Task: estimate the PBEsol result for SnSi4C2Ge3 (space group Cm) (-2% biaxial strain in the (001) plane).
Answer: density of states within about 0.2 eV of the Fermi level 0.089 states/eV per atom, energy relative to the unstrained cell 9.079 meV/atom and mean in-plane stress, positive in tension -4.163 GPa

Task: estimate the r2SCAN+SOC result for wurtzite magnesium telluride (under biaxial strain of +1.5% in the (101̄0) plane).
Answer: mean electron mass 0.19 electron masses

In the lab, TaBiBa2O6 (R-3) shows a band gap of 3.2 eV (film, 40 nm, optical absorption).
Q: What does HSE06@PBE give for TaBiBa₂O₆ (space group Amm2)?
A: The computed band gap is 1.52 eV.

Task: estimate the PBEsol result for ordered SrAuSi₀.₅Ge₀.₅ (space group Pmm2).
Answer: density 7.670 g/cm³, mean distance to the nearest neighbour 2.763 Å, lattice constant a 4.332 Å, lattice constant b 4.426 Å, lattice constant c 7.564 Å and mean distance from the Au site to its 3 nearest neighbours 2.512 Å

Task: estimate the PBE result for Sb₃O₇F (space group Cmmm) (+2% biaxial strain in (010), no Poisson relaxation).
Answer: density of states within about 0.4 eV of the Fermi level 0.115 states/eV per atom, energy relative to the unstrained cell 12.65 meV/atom and mean in-plane stress, positive in tension 7.757 GPa

Task: estimate the MACE-MPA-0 (machine-learned potential) result for Cd₃SeTe₂ (space group I4̄m2) (+1.6% biaxial strain in (001), no Poisson relaxation).
Answer: energy relative to the unstrained cell 3.915 meV/atom and mean in-plane stress, positive in tension 1.101 GPa

Task: estimate the PBEsol+D3(BJ) result for Bi₂CuAgLi₄ (space group R3m) (remark: doubtful: it includes the strain energy of another functional's geometry).
Answer: energy of formation -0.33 eV per atom

Task: estimate the PBEsol result for ordered Ba₀.₅Sr₀.₅FCl (space group R3̄m) (remark: doubtful: it includes the strain energy of another functional's geometry).
Answer: energy of formation -3.02 eV per atom

Q: What does vdW-DF-cx give for ordered Mg₀.₅Hg₀.₅Se (space group P3m1) (uniaxial strain ε = -0.75% along [11̄00])?
A: The energy relative to the unstrained cell is 0.187 meV/atom and the uniaxial stress, positive in tension is -0.275 GPa.

In experiments on LiF (Fm-3m), the formation enthalpy is -616 kJ/mol (298 K).
Q: What does SevenNet-0 (machine-learned potential) give for zinc-blende LiF (space group F-43m)?
A: The energy of formation is -2.90 eV per atom.

Task: estimate the PBE+D3(BJ) result for Sn₃ZnO₄ (space group I4mm).
Answer: volume 17.1 Å³ per atom

Q: What does optB88-vdW give for MnCo3PbSi3 (space group R3) (remark: doubtful: it includes the strain energy of another functional's geometry)?
A: The energy of formation is -0.03 eV per atom.

Task: estimate the PBE result for LiMn2S4 (space group Fd-3m) (remark: doubtful).
Answer: density of states within about 0.4 eV of the Fermi level 0.474 states/eV per atom and spin polarisation near the Fermi level -75.25 %

Task: estimate the PBEsol result for NiFe₂ (space group P3̄m1).
Answer: lattice constant a 3.962 Å, lattice constant c 2.417 Å, density 8.611 g/cm³, mean distance to the nearest neighbour 2.407 Å, shortest distance from Ni to its first shell of neighbours 2.417 Å and longest distance from Ni to its first shell of neighbours 2.438 Å

Task: estimate the LDA result for Sn₂Zn₂Ti₂Zr (space group Fmmm) (under biaxial strain of -3% in the (010) plane).
Answer: volume 16.6 Å³ per atom

Task: estimate the CHGNet 0.3.0 (machine-learned potential) result for Zr₃MgSr₄O₁₀ (space group I4̄m2).
Answer: volume 17.6 Å³ per atom